Computed values

When a neutral Ge vacancy (site 6 of 9) in ordered Ge₀.₇₅Si₀.₂₅ in Cm (36-atom supercell) is calculated with HSEsol (remark: doubtful), the total magnetic moment per cell is 0.000 μB.
We ran PBEsol on Al₆BGa₄InSb₁₂ in Cm and found that its mean interatomic distance between indium and its 4 nearest neighbouring atoms is 2.784 Å and its mean interatomic distance between boron and its 4 nearest neighbouring atoms is 2.334 Å.
When ordered Na₀.₇₅Li₀.₂₅Br in P4̄3m is calculated with PBE, the volume is 33.3 Å³ per atom.
As measured, GeO2 (P42/mnm) has a band gap of 4.68 eV (rutile). We ran PBEsol on rutile GeO₂ in P4₂/mnm and found that its calculated Eg is 1.44 eV.
When undoped CdO3Sn (Pnma) is measured, the band gap is 3.0 eV (powder). We ran B3LYP on an Al-for-Sn substitution in CdO₃Sn in R32 (1 in every 6 substituted) and found that its calculated max. energy gap near EF is 1.558 eV, its calculated energy gap between occupied and unoccupied states is 0.000 eV, its total magnetic moment per cell is 1 μB and its maximum spin magnetic moment on a single atom is 0.170 μB.
We ran PBEsol on a neutral Sc vacancy (site 2 of 3) in BiO₆Sc₃ in R3 (40-atom cell, chemical potentials of the pure elements) (remark: doubtful) and found that its formation enthalpy is 10.68 eV.
We ran WC on Pt2Pd2GeSi3 in Pm and found that its electronic density of states near the Fermi level (within about 0.4 eV) is 0.263 states/eV per atom.
When C₂GeSi₂Sn (112̄0) in P3m1 (t_film = 5.3 Å) is calculated with PBE+D3, the surface energy is 1.10 J/m2.
We ran r2SCAN on FeGeO₆PbTa in F4̄3m (remark: doubtful: it includes the strain energy of another functional's geometry) and found that its alloy formation enthalpy from the Fm3̄m parent compounds FePb₂TaO₆ and FeGe₂TaO₆ is -43.89 meV per atom.
When Ta substituting for W in WMoS2Te2 in P3m1 (1 in 4) is calculated with r2SCAN+rVV10, the calculated energy gap between occupied and unoccupied states is 0.000 eV.
We ran HSE06@PBE on the (010) surface of AlInGa4As6 in Cm (6.1 Å film) and found that its calculated direct band gap is 1.081 eV.
When a neutral H interstitial defect in C₂SiTi in P6₃mc (32-atom supercell) is calculated with PBE, the calculated max. energy gap near EF is 1.044 eV and the calculated energy gap between occupied and unoccupied states is 0.000 eV.
We ran PBE+D3(BJ) on a freestanding sheet of PtS₄Sn in C2/m (2 monolayers) and found that its cleavage energy is 0.40 J/m2.
When AsGaInSb (112̄0) in P3m1 (t_film = 8.7 Å) is calculated with PBE, the surface energy is 0.23 J/m2.
Measurements on ClCs (Pm-3m) find a band gap of 8.3 eV. We ran HSE06 on B2 ClCs and found that its calculated max. energy gap near EF is 6.300 eV and its calculated energy gap between occupied and unoccupied states is 6.300 eV.
We ran r2SCAN on Cd₂SSe₂TeZn₂ in Pmm2 and found that its E_f is -0.72 eV/atom.